At the r2SCANh level, MgAl2GeN4 (I-42m) shows a theoretical smallest direct gap of 4.676 eV.
According to rMS-RPBEl, monoclinic Rb2ZrCl2I4 (No. 12) has a theoretical smallest direct gap of 2.340 eV.
According to r2SCAN, rhombohedral AlB4N5 (No. 160) has a theoretical smallest direct gap of 4.672 eV.
At the HISS level, rhombohedral ordered Cd0.2Zn0.8Se (No. 160) shows a theoretical smallest direct gap of 2.372 eV. In experiments on Cd0.2Zn0.8Se (alloy, zincblende, F-43m), the band gap is 2.37 eV (film, 300 K, spectroscopic ellipsometry).
According to MVS, monoclinic Ba2Cu3AgO4 (No. 12) has a theoretical smallest direct gap of 1.825 eV.
According to mBEEF, orthorhombic Pb3GeS3Se (No. 47) (same cell size and shape as SnPb3S3Se) has a theoretical smallest direct gap of 0.533 eV.
According to HISS, tetragonal CsK4CuO2Se (No. 123) (-0.75% axial strain in the [001] direction) has a theoretical smallest direct gap of 3.147 eV.
According to LDA (VWN), 2H-molybdenum ditelluride (+1% biaxial strain parallel to (0001)) has a theoretical smallest direct gap of 0.918 eV. When unstrained MoTe2 (P63/mmc) is measured, the smallest direct gap is 1.03 eV (room-temperature photoluminescence).
At the DD-r2SCANH level, MgGa4O7 (C2/c) (at 1.5 GPa) shows a theoretical smallest direct gap of 6.263 eV.
At the DD-r2SCANH level, monoclinic K2Na2ZrS3Se (No. 8) shows a theoretical smallest direct gap of 5.552 eV.
According to HSE06, tetragonal zirconia has a theoretical smallest direct gap of 5.803 eV. As measured, ZrO2 (tetragonal, P42/nmc) has a smallest direct gap of 5.87 eV (film, nanostructure, 5 nm layers in Al2O3 nanolaminate, Al2O3 absorption subtracted, optical transmission and reflection).
According to r2SCAN, Cd6Se4TeS (Cm) has a theoretical smallest direct gap of 0.796 eV.
According to DSH, BaCa3Se4 (P4/mmm) (at 2 GPa) has a theoretical smallest direct gap of 3.459 eV.
At the HSE06+D3(BJ) level, TiPt2S3Se3 (P3m1) (-4.5% biaxial strain in the (0001) plane, other dimensions held) (remark: doubtful) shows a theoretical smallest direct gap of 0.850 eV.
At the DD-r2SCANH level, monoclinic K2CdBr2Cl2 (No. 12) (-2.25% biaxial strain parallel to (001)) shows a theoretical smallest direct gap of 6.600 eV.
According to LDA, rhombohedral barium titanate (No. 160) has a theoretical smallest direct gap of 2.619 eV. Experiment gives BaTiO3 (tetragonal, P4mm) a smallest direct gap of 3.13 eV (single crystal, 298 K, from k^2 extrapolation, optical absorption edge).